{"formula": "Zr2WTi2C5", "sg": "R3m", "case": "R3m order with 12% unlike pairs", "xc": "r2SCAN meta-GGA", "mass density [g/cm³]": 7.682, "nearest-neighbor distance averaged over all atoms [Å]": 2.218, "cell parameter a [Å]": 3.173, "unit-cell edge length c [Å]": 77.66}
{"formula": "tetragonal Mg4FeSTe4", "sg": "#82", "xc": "r2SCAN meta-GGA", "mass density [g/cm³]": 3.821, "nearest-neighbor distance averaged over all atoms [Å]": 2.562, "cell parameter a [Å]": 9.833, "unit-cell edge length c [Å]": 6.252, "mean bond length between the Fe site and its 4 nearest neighbours [Å]": 2.649}
{"formula": "cubic BaAsO3", "sg": "#225", "xc": "HSE06 hybrid DFT", "mass density [g/cm³]": 6.688, "nearest-neighbor distance averaged over all atoms [Å]": 2.096, "cell parameter a [Å]": 8.025, "mean bond length between the As site and its 6 nearest neighbours [Å]": 2.006}
{"formula": "rock-salt CaO", "sg": "Fm-3m", "case": "-1.2% biaxial strain in the (110) plane", "xc": "HSE06 hybrid DFT", "mass density [g/cm³]": 3.431, "nearest-neighbor distance averaged over all atoms [Å]": 2.370, "distance from oxygen to the closest atom in its first coordination shell [Å]": 2.370, "longest O–neighbour distance in the first coordination sphere [Å]": 2.393, "strain component in the direction normal to (110) [%]": 0.686, "expt.": "unstrained CaO (Fm-3m): density = 3.4 g/cm³ (298 K)"}
{"formula": "cubic RbLi3Ta4O12", "sg": "#204", "xc": "GGA-PBEsol", "mass density [g/cm³]": 7.578, "nearest-neighbor distance averaged over all atoms [Å]": 2.053, "cell parameter a [Å]": 7.651, "mean bond length between the Rb site and its 12 nearest neighbours [Å]": 2.744}
{"formula": "AuCu3-type YSn3", "xc": "GGA-PBEsol", "mass density [g/cm³]": 7.374, "nearest-neighbor distance averaged over all atoms [Å]": 3.284, "cell parameter a [Å]": 4.645, "mean bond length between the Y site and its 12 nearest neighbours [Å]": 3.284, "expt.": "a = 4.667 Å (experimental value quoted from Kawashima et al.)"}
{"formula": "tetragonal TiCoNiAl", "sg": "#131", "xc": "GGA-PBEsol", "mass density [g/cm³]": 6.562, "nearest-neighbor distance averaged over all atoms [Å]": 2.511}
{"formula": "cubic SnSe2 (tin(IV) selenide)", "sg": "#205", "xc": "r2SCAN+D3(BJ)", "mass density [g/cm³]": 6.208, "nearest-neighbor distance averaged over all atoms [Å]": 2.728, "cell parameter a [Å]": 6.665, "minimum pair distance r_min around Sn sites [Å]": 2.728, "expt.": "SnSe2 (trigonal, P-3m1): density = 6.01 g/cm³"}
{"formula": "L12 PtCu3", "case": "-3% strain applied along the [110] axis", "xc": "r2SCAN meta-GGA", "mass density [g/cm³]": 12.93, "nearest-neighbor distance averaged over all atoms [Å]": 2.527, "distance from copper to the closest atom in its first coordination shell [Å]": 2.527, "longest Cu–neighbour distance in the first coordination sphere [Å]": 2.614, "average transverse strain [%]": 1.045}
{"formula": "Lu3As2Se", "sg": "P-3m1", "xc": "r2SCAN meta-GGA", "mass density [g/cm³]": 9.153, "nearest-neighbor distance averaged over all atoms [Å]": 2.802, "cell parameter a [Å]": 4.010, "unit-cell edge length c [Å]": 9.818, "mean bond length between the Lu site and its 6 nearest neighbours [Å]": 2.836}
{"formula": "hexagonal CeFe2Ga3", "sg": "#191", "xc": "GGA-PBEsol", "remark": "doubtful", "mass density [g/cm³]": 8.134, "nearest-neighbor distance averaged over all atoms [Å]": 2.592, "cell parameter a [Å]": 5.195, "unit-cell edge length c [Å]": 4.026, "mean bond length between the Ga site and its 8 nearest neighbours [Å]": 2.554}
{"formula": "rhombohedral GaAl3BN5", "sg": "#160", "xc": "HSE06 hybrid DFT", "mass density [g/cm³]": 3.965, "nearest-neighbor distance averaged over all atoms [Å]": 1.792, "cell parameter a [Å]": 3.016, "unit-cell edge length c [Å]": 36.93, "mean bond length between the Ga site and its 4 nearest neighbours [Å]": 1.905}
{"formula": "tetragonal Tl5AgO2Te", "sg": "#123", "xc": "r2SCAN meta-GGA", "mass density [g/cm³]": 8.062, "nearest-neighbor distance averaged over all atoms [Å]": 2.559, "cell parameter a [Å]": 5.324, "unit-cell edge length c [Å]": 9.368, "mean bond length between the Tl site and its 2 nearest neighbours [Å]": 2.669}
{"formula": "trigonal AuCuBrI", "sg": "#156", "xc": "r2SCAN meta-GGA", "mass density [g/cm³]": 6.916, "nearest-neighbor distance averaged over all atoms [Å]": 2.506, "cell parameter a [Å]": 4.209, "unit-cell edge length c [Å]": 7.315, "mean bond length between the Au site and its 4 nearest neighbours [Å]": 2.749}
{"formula": "tetragonal TaNbRe4Mo2", "sg": "#115", "xc": "r2SCAN meta-GGA", "mass density [g/cm³]": 16.05, "nearest-neighbor distance averaged over all atoms [Å]": 2.727, "cell parameter a [Å]": 4.458, "unit-cell edge length c [Å]": 6.304, "mean bond length between the Re site and its 8 nearest neighbours [Å]": 2.730}
{"formula": "trigonal Mn3ZnSeTe3", "sg": "#156", "xc": "r2SCAN meta-GGA", "mass density [g/cm³]": 4.832, "nearest-neighbor distance averaged over all atoms [Å]": 2.646, "cell parameter a [Å]": 4.374, "unit-cell edge length c [Å]": 14.35, "mean bond length between the Mn site and its 4 nearest neighbours [Å]": 2.690}
{"formula": "monoclinic OsS2Br12", "sg": "#12", "xc": "r2SCAN+rVV10", "mass density [g/cm³]": 4.326, "nearest-neighbor distance averaged over all atoms [Å]": 2.349, "cell parameter a [Å]": 13.92, "lattice parameter b [Å]": 11.19, "unit-cell edge length c [Å]": 6.263, "∠(a, c) of the conventional cell [degrees]": 107.3}
{"formula": "orthorhombic LiTaSe3", "sg": "#62", "xc": "GGA-PBEsol", "mass density [g/cm³]": 6.700, "nearest-neighbor distance averaged over all atoms [Å]": 2.476, "cell parameter a [Å]": 6.272, "lattice parameter b [Å]": 11.59, "unit-cell edge length c [Å]": 5.795, "mean first-shell distance at the Se site [Å]": 2.574}
{"formula": "orthorhombic ScRhSn", "sg": "#62", "xc": "r2SCAN meta-GGA", "mass density [g/cm³]": 7.607, "nearest-neighbor distance averaged over all atoms [Å]": 2.682, "cell parameter a [Å]": 6.824, "lattice parameter b [Å]": 4.484, "unit-cell edge length c [Å]": 7.606, "mean bond length between the Sn site and its 4 nearest neighbours [Å]": 2.646}
{"formula": "Ti4Mn3Fe", "sg": "I4/mmm", "case": "I4/mmm order with 50% unlike pairs", "xc": "r2SCAN meta-GGA", "mass density [g/cm³]": 6.616, "nearest-neighbor distance averaged over all atoms [Å]": 2.557, "cell parameter a [Å]": 4.184, "unit-cell edge length c [Å]": 23.64}
{"formula": "A15 V3Au", "sg": "#223", "case": "+2% strain applied along the [110] axis", "xc": "r2SCAN meta-GGA", "mass density [g/cm³]": 10.16, "nearest-neighbor distance averaged over all atoms [Å]": 2.492, "distance from vanadium to the closest atom in its first coordination shell [Å]": 2.416, "longest V–neighbour distance in the first coordination sphere [Å]": 3.026, "average transverse strain [%]": -0.699}
{"formula": "monoclinic Cd2SnZn2Te5", "sg": "#9", "xc": "GGA-PBEsol", "mass density [g/cm³]": 5.755, "nearest-neighbor distance averaged over all atoms [Å]": 2.693, "cell parameter a [Å]": 8.040, "lattice parameter b [Å]": 22.82, "unit-cell edge length c [Å]": 7.493, "∠(a, c) of the conventional cell [degrees]": 110.9}
{"formula": "tetragonal Na2TlPTe4", "sg": "#121", "xc": "HSE06 hybrid DFT", "mass density [g/cm³]": 4.654, "nearest-neighbor distance averaged over all atoms [Å]": 2.753, "cell parameter a [Å]": 8.105, "unit-cell edge length c [Å]": 8.601, "mean first-shell distance at the Te site [Å]": 2.452}
{"formula": "hexagonal close-packed tin", "xc": "r2SCAN meta-GGA", "mass density [g/cm³]": 7.323, "nearest-neighbor distance averaged over all atoms [Å]": 3.346, "cell parameter a [Å]": 3.382, "unit-cell edge length c [Å]": 5.434, "minimum pair distance r_min around Sn sites [Å]": 3.346, "expt.": "Sn (white, tetragonal, I41/amd): density = 7.31 g/cm³ (298 K)"}
{"formula": "rhombohedral Ga6AlN6Sb", "sg": "#160", "xc": "r2SCAN meta-GGA", "mass density [g/cm³]": 5.686, "nearest-neighbor distance averaged over all atoms [Å]": 1.991, "cell parameter a [Å]": 3.166, "unit-cell edge length c [Å]": 65.74, "mean bond length between the N site and its 4 nearest neighbours [Å]": 1.943}
{"formula": "rhombohedral Hg2Zn3S3Te2", "sg": "#160", "xc": "HSE06 hybrid DFT", "mass density [g/cm³]": 6.086, "nearest-neighbor distance averaged over all atoms [Å]": 2.469, "cell parameter a [Å]": 4.183, "unit-cell edge length c [Å]": 51.25, "mean first-shell distance at the Hg site [Å]": 2.573}
{"formula": "tetragonal AuInSb", "sg": "#107", "xc": "r2SCAN meta-GGA", "mass density [g/cm³]": 10.28, "nearest-neighbor distance averaged over all atoms [Å]": 2.999, "cell parameter a [Å]": 3.287, "unit-cell edge length c [Å]": 12.97, "mean bond length between the Au site and its 12 nearest neighbours [Å]": 3.106}
{"formula": "monoclinic Ge2Pb7C3", "sg": "#8", "xc": "r2SCAN meta-GGA", "mass density [g/cm³]": 9.161, "nearest-neighbor distance averaged over all atoms [Å]": 2.370, "cell parameter a [Å]": 20.50, "lattice parameter b [Å]": 3.483, "unit-cell edge length c [Å]": 9.137, "∠(a, c) of the conventional cell [degrees]": 114.9}
{"formula": "rhombohedral BiAgSeTe", "sg": "#166", "xc": "GGA-PBEsol", "mass density [g/cm³]": 7.711, "nearest-neighbor distance averaged over all atoms [Å]": 2.845, "cell parameter a [Å]": 4.339, "unit-cell edge length c [Å]": 41.47, "mean bond length between the Bi site and its 7 nearest neighbours [Å]": 3.211}
{"formula": "Ba2MnB2O6", "sg": "C2/m", "case": "spins alternating (001) planes", "xc": "r2SCAN meta-GGA", "mass density [g/cm³]": 5.216, "nearest-neighbor distance averaged over all atoms [Å]": 1.705}
{"formula": "monoclinic Ga3Al2As4Sb", "sg": "#8", "xc": "r2SCAN meta-GGA", "mass density [g/cm³]": 4.742, "nearest-neighbor distance averaged over all atoms [Å]": 2.473, "cell parameter a [Å]": 13.53, "lattice parameter b [Å]": 4.081, "unit-cell edge length c [Å]": 9.985, "∠(a, c) of the conventional cell [degrees]": 119.6}
{"formula": "Zr2TaCu3", "sg": "P4/mmm", "xc": "r2SCAN meta-GGA", "mass density [g/cm³]": 9.352, "nearest-neighbor distance averaged over all atoms [Å]": 2.740}